Calculated properties

According to PBEsol, NpS (Fm-3m) (+0.8% biaxial strain in the (001) plane) has a wavenumber of the lowest-lying optical phonon at the Brillouin zone centre (negative if imaginary) of 299.5 cm-1.
At the PBEsol level, cubic tetramanganese nitride (Mn4N) (#221) (remark: doubtful) shows a lattice parameter a of 3.689 Å, a density of 7.731 g/cm3 and a ⟨dNN⟩ of 1.997 Å. In the lab, it shows a = 3.86 Å (ε, face-centered cubic) and a density of 6.76 g/cm³ (X-ray).
At the r²SCAN level, Bi2TeO6 (Cmce) (-1% biaxial strain in the (100) plane) shows a longest O–neighbour distance in the first coordination sphere of 2.336 Å and an out-of-plane strain ε⊥ for the (100) orientation of 0.664 %.
According to PBEsol+DMFT, VO2 (Pa-3) has a max. long-lived d moment (PM state) of 0.988 Bohr magnetons, a largest instantaneous d-shell magnetic moment of 1.547 Bohr magnetons and a mass enhancement m*/m of 6.134.
At the r²SCAN level, rhombohedral IGZO (InGaZnO4) (#160) (sheared by +1.5% between the [11-20] and [1-100] axes) shows a me* of 0.22 m0. Measurements on unstrained InGaZnO4 (amorphous) find an electron mass of 0.34 m_e.
According to optPBE-vdW, rhombohedral In2Ga2NSb3 (#166) (remark: doubtful) has a density of states N(E) averaged over approximately EF ± 0.2 eV of 0.467 states/eV per atom.
According to PBEsol, tetragonal BaCdO2 (#123) has a second-order elastic constant C13 of 58.63 GPa, a second-order elastic constant C33 of 168.8 GPa, a second-order elastic constant C44 of 41.33 GPa, a Voigt-Reuss-Hill Poisson ratio ν_VRH of 0.313, an aggregate compressional wave velocity VP of 4.611 km s⁻¹ and a vt (polycrystal) of 2.406 km s⁻¹.
According to EAM (force field), tetragonal CoPt2Ni9 (#123) (uniaxial strain ε = -1.6% along [100]) has a cell volume per atom of 11.2 Å^3/atom.
At the PBEsol level, Cu4Co8Sn3Si (R-3m) (at 8 GPa) (remark: doubtful: the average over energy may be far from the value at the Fermi level itself, and can even change the other way) shows a density of states N(E) averaged over approximately EF ± 0.4 eV of 1.017 states/eV per atom.
According to EAM (force field), Ni3Cu7 (C2/m) (+3% biaxial strain in the (010) plane) has a cell volume per atom of 11.9 Å^3/atom.
According to DD-r2SCANH, K2TiBr4I2 (C2/m) (at 1.5 GPa) has a calculated minimum direct band gap of 2.779 eV and a median energy of optical transitions of 7.131 eV.
According to Stillinger-Weber (force field), wurtzite zinc selenide (#186) (uniaxially strained by -2.25% along [1-100], zero transverse strain) has an energy relative to the unstrained structure of 3.614 meV/atom and a uniaxial tensile stress (negative in compression) of -2.311 GPa.
According to PBEsol, orthorhombic LaYPt4Ni6 (#71) (ferromagnetic configuration) has a calculated Eg of 0.00 eV.
According to vdW-DF, orthorhombic Zr4Ti2VBi (#38) (remark: doubtful: it includes the strain energy of another functional's geometry) has a ΔHf of 0.05 eV per atom.
At the r²SCAN level, rhombohedral In2Ga5P5Sb2 (#160) (pressurized to 0.5 GPa) shows a volume change of -0.724 %.
According to PBEsol, OsNi6Cu (P4/mmm) has a second-order elastic constant C33 of 325.1 GPa, a second-order elastic constant C44 of 154.6 GPa, a Voigt-Reuss-Hill Poisson ratio ν_VRH of 0.306, an aggregate compressional wave velocity VP of 5.827 km s⁻¹, a vt (polycrystal) of 3.080 km s⁻¹ and a θD^el of 462.3 K.
At the PBEsol level, rhombohedral Cr2Se3 (R-3) shows a net magnetic moment μ of 1.20 μB per atom.
At the TM level, tetragonal zirconium germanate (ZrGeO4) (#88) (-1.5% biaxial strain in (001), no Poisson relaxation) (remark: doubtful) shows a hole effective mass (harmonic mean over directions) of 1.438 m0.
According to PBEsol+SOC, L12-ordered CoPt3 (+1% (110) biaxial strain) has a density of states N(E) averaged over approximately EF ± 0.2 eV of 1.410 states/eV per atom, a largest single-site spin moment (m_max) of 1.869 Bohr magnetons and a largest magnitude of the atomic orbital moment μL of 0.061 Bohr magnetons. As measured, unstrained CoPt3 (Pm-3m) has an ordered moment of 1.64 μB (for Co, polarized neutron diffraction).
According to RPA@r2SCAN, tetragonal dichromium nitride (Cr2N) (#141) has a ΔHf of -0.34 eV per atom. Experimentally, Cr2N (P-31m) has a formation enthalpy of -25.2 kcal/mol (298 K).
At the PBEsol level, tetragonal Ti6ZnSn (#123) shows a cell volume per atom of 16.4 Å^3/atom.
According to PET-OMAD-S (machine-learned potential), trigonal In5AlP4Sb2 (#156) has a ΔHf of -0.15 eV per atom.
According to GW (G0W0 from r2SCAN), cubic Cu4HF3 (#221) has a calculated Eg of 0.63 eV.
At the PBEsol level, monoclinic Rh4NiAgAl6 (#12) shows a cell volume per atom of 13.4 Å^3/atom.
According to LDA, orthorhombic Pb3CdSe4 (#38) (pressurized to 2 GPa) has a calculated minimum direct band gap of 0.594 eV.
According to HSE06, monoclinic SnGe2S3 (#11) (in the unit cell of SnGe2Se3) has a calculated minimum direct band gap of 1.001 eV.
At the LDA level, Cd2SnS3 (P-3m1) shows a ΔHf of -0.66 eV per atom.
At the PBEsol level, PbTi4O9 (C2) (on the lattice of PbGe4O9) shows a calculated minimum direct band gap of 2.791 eV.
According to HSE06, orthorhombic TiTaIrNi5 (#25) (-0.5% (010) biaxial strain) has a calculated Eg of 0.00 eV.
At the PBEsol level, TiNbMo6 (P4/mmm) shows a cell volume per atom of 15.5 Å^3/atom.
According to r²SCAN, tetragonal Ru2CoPt4Cu (#123) (remark: doubtful) has a ΔHf of 0.02 eV per atom.
According to r²SCAN, tetragonal In3Al2B2N7 (#107) has a cell volume per atom of 10.4 Å^3/atom.